Computed values

According to rev-vdW-DF2, HfTaTeSSe₂ (C2/m, monoclinic) (biaxial ε_∥ = +0.8%, (010) plane) has a density of electronic states g(E) within roughly 0.4 eV on either side of the Fermi level of 0.409 states/eV per atom, an E_strain of 0.701 meV per atom and a mean in-plane stress σ_∥ (positive = tensile) of 0.628 GPa.
At the r²SCAN level, Fe₉Mo₃Co₂ (Amm2, orthorhombic) (remark: doubtful) shows a density of electronic states g(E) within roughly 0.4 eV on either side of the Fermi level of 0.614 states/eV per atom, a spin polarisation near the Fermi level of 5.19 % and a largest single-site spin moment (m_max) of 3.071 Bohr magnetons.
According to v2-sregTM, ordered ZrNbAl₀.₅Ga₀.₅ (P4/nmm, tetragonal) has a density of electronic states g(E) within roughly 0.4 eV on either side of the Fermi level of 0.856 states/eV per atom.
At the r²SCAN level, NbV₇B₈ (C2, monoclinic) (+3% (001) biaxial strain, out-of-plane dimension fixed) shows a density of electronic states g(E) within roughly 0.4 eV on either side of the Fermi level of 0.375 states/eV per atom, an E_strain of 36.04 meV per atom and a mean in-plane stress σ_∥ (positive = tensile) of 19.11 GPa.
According to GGA-PBEsol, NiGe₂ (Cmce, orthorhombic) ([100]–[010] shear strain: +1.5%) has a density of electronic states g(E) within roughly 0.4 eV on either side of the Fermi level of 0.369 states/eV per atom, an E_strain of 0.376 meV per atom and a shear stress component of 0.561 GPa.
According to mBEEF, CoAuInSb (Pmn2₁, orthorhombic) has a density of electronic states g(E) within roughly 0.4 eV on either side of the Fermi level of 0.530 states/eV per atom.
According to LAK, CdPbAs₂ (Amm2, orthorhombic) has a density of electronic states g(E) within roughly 0.4 eV on either side of the Fermi level of 0.214 states/eV per atom.
According to optPBE-vdW, Ru2Ir9Co (P4/mmm) (-0.5% biaxial strain in the (100) plane) has a density of electronic states g(E) within roughly 0.4 eV on either side of the Fermi level of 0.993 states/eV per atom and a spin polarisation near the Fermi level of -0.29 %.
According to optPBE-vdW, Sc8Pt4Cu2ZnCd (P2/m) (-2.4% biaxial strain in the (001) plane, other dimensions held) has a density of electronic states g(E) within roughly 0.4 eV on either side of the Fermi level of 0.662 states/eV per atom.
At the r²SCAN level, α-Ti₃AlC₂ shows a density of electronic states g(E) within roughly 0.4 eV on either side of the Fermi level of 0.298 states/eV per atom.
According to OFR2, Y₃Sc₃P₂As₃Sb (Cm, monoclinic) has a density of electronic states g(E) within roughly 0.4 eV on either side of the Fermi level of 0.135 states/eV per atom.
According to HSE06+D3(BJ), V₂TiReS₈ (Pmm2, orthorhombic) has a density of electronic states g(E) within roughly 0.4 eV on either side of the Fermi level of 0.088 states/eV per atom, a spin polarisation near the Fermi level of 43.55 % and a largest single-site spin moment (m_max) of 0.940 Bohr magnetons.
At the v2-sregTM level, ordered VSnS₃.₅Se₀.₅ (P3m1, trigonal) (under 1 GPa pressure) (remark: doubtful: the average over energy may be far from the value at the Fermi level itself, and can even change the other way) shows a density of electronic states g(E) within roughly 0.4 eV on either side of the Fermi level of 0.403 states/eV per atom.
At the rVV10 level, TaSn₂Pt₂Se₁₀ (P-3m1, trigonal) shows a density of electronic states g(E) within roughly 0.4 eV on either side of the Fermi level of 0.293 states/eV per atom.
At the r2SCAN+rVV10 level, Ir₂Pt₂Ni₃Al₇ (P4/mmm, tetragonal) shows a density of electronic states g(E) within roughly 0.4 eV on either side of the Fermi level of 0.315 states/eV per atom.
According to GGA-PBEsol, K2AgYb3S6 (C2/m) (remark: doubtful: a missing or small moment may come from starting with too little spin, or none) has a density of electronic states g(E) within roughly 0.4 eV on either side of the Fermi level of 3.030 states/eV per atom.
At the r2SCAN+D3(BJ) level, Sr9Cd4Bi9 (Pbam) (+2% biaxial strain in the (010) plane, other dimensions held) shows a density of electronic states g(E) within roughly 0.4 eV on either side of the Fermi level of 0.283 states/eV per atom, an E_strain of 6.927 meV per atom and a mean in-plane stress σ_∥ (positive = tensile) of 1.523 GPa.
At the GGA-PBEsol level, Ti₁₃Fe₃ (Amm2, orthorhombic) (remark: doubtful: the cells may differ in a second way, such as a distortion that only some of them made, so their differences needn't come from the stated change) shows a density of electronic states g(E) within roughly 0.4 eV on either side of the Fermi level of 1.199 states/eV per atom.
According to optPBE-vdW, CoFeBi₂O₈ (Cmmm, orthorhombic) has a density of electronic states g(E) within roughly 0.4 eV on either side of the Fermi level of 0.403 states/eV per atom and a spin polarisation near the Fermi level of -45.07 %.
At the LDA level, VNbO₄ (Cmm2, orthorhombic) (FM configuration) shows a density of electronic states g(E) within roughly 0.4 eV on either side of the Fermi level of 0.582 states/eV per atom, a spin polarisation near the Fermi level of 62.16 % and a largest single-site spin moment (m_max) of 1.268 Bohr magnetons.
At the optB88-vdW level, Mg₄Hf₄Cu₃AgAu₄ (P-43m, cubic) shows a density of electronic states g(E) within roughly 0.4 eV on either side of the Fermi level of 0.468 states/eV per atom.
According to r²SCAN, Ti₄Co₂AgIn₄ (P2/m, monoclinic) has a density of electronic states g(E) within roughly 0.4 eV on either side of the Fermi level of 0.657 states/eV per atom.
At the r²SCAN level, Mn₂Ga₅ (P4/mbm, tetragonal) (biaxial ε_∥ = -4.5%, (001) plane) shows a density of electronic states g(E) within roughly 0.4 eV on either side of the Fermi level of 0.336 states/eV per atom, a spin polarisation near the Fermi level of 3.06 %, a largest single-site spin moment (m_max) of 2.778 Bohr magnetons, an E_strain of 50.05 meV per atom and a mean in-plane stress σ_∥ (positive = tensile) of -13.11 GPa. Measurements on unstrained Mn2Ga5 (P4/mbm) find an ordered moment of 1.777 μB (for Mn, neutron diffraction).
According to HSE06+D3(BJ), C₁₀H₄Bi₂S₂ (P2₁/c, monoclinic) has a density of electronic states g(E) within roughly 0.4 eV on either side of the Fermi level of 0.070 states/eV per atom.
According to PBEsol+SOC, WMo₂VSe₈ (P3m1, trigonal) has a density of electronic states g(E) within roughly 0.4 eV on either side of the Fermi level of 0.185 states/eV per atom, a largest single-site spin moment (m_max) of 0.906 Bohr magnetons and a maximum absolute local orbital moment of 0.003 Bohr magnetons.
At the GGA-PBEsol level, Sn5Ge10Pb (P3m1) shows a density of electronic states g(E) within roughly 0.4 eV on either side of the Fermi level of 0.141 states/eV per atom.
According to GGA-PBEsol, InGaAl₃O₈ (Cm, monoclinic) (remark: doubtful: the average over energy may be far from the value at the Fermi level itself, and can even change the other way) has a density of electronic states g(E) within roughly 0.4 eV on either side of the Fermi level of 0.417 states/eV per atom.
At the GGA-PBEsol level, Hf₆SnBi₂ (P-62m, hexagonal) (P-62m ordering, 42% unlike pairs) shows a density of electronic states g(E) within roughly 0.4 eV on either side of the Fermi level of 0.688 states/eV per atom.
According to PBEsol+SOC, MnCo₃Al₂ (P-3m1, trigonal) (uniaxially strained by +3% along [0001]) has a density of electronic states g(E) within roughly 0.4 eV on either side of the Fermi level of 0.638 states/eV per atom, a largest single-site spin moment (m_max) of 2.713 Bohr magnetons and a maximum absolute local orbital moment of 0.016 Bohr magnetons.
At the GGA-PBEsol level, ordered Hf₀.₅Zr₀.₅N (C2/m, monoclinic) (biaxial ε_∥ = +1%, (001) plane) shows a density of electronic states g(E) within roughly 0.4 eV on either side of the Fermi level of 0.311 states/eV per atom, an E_strain of 3.413 meV per atom and a mean in-plane stress σ_∥ (positive = tensile) of 4.911 GPa.
According to GGA-PBEsol, tetragonal W₅Si₃ (under 3 GPa pressure) has a density of electronic states g(E) within roughly 0.4 eV on either side of the Fermi level of 0.557 states/eV per atom.
According to GGA-PBEsol, MoGa₁₂ (Im-3, cubic) has a density of electronic states g(E) within roughly 0.4 eV on either side of the Fermi level of 0.322 states/eV per atom, a polycrystalline shear modulus in the Voigt-Reuss-Hill approximation of 45.88 GPa, a Hill-averaged Young's modulus of 116.5 GPa, a C11 of 149.5 GPa, a C12 of 51.64 GPa and a C44 of 43.94 GPa.